DFT results

When a nanosheet of β-GaS (#194) (2-layer stack) is calculated with DFT (LDA), the computed bandgap energy is 1.95 eV. Measurements on GaS (hexagonal layered, P63/mmc) find an optical gap of 3.02 eV (few layers, film, 2 layers, UV-visible absorption spectroscopy).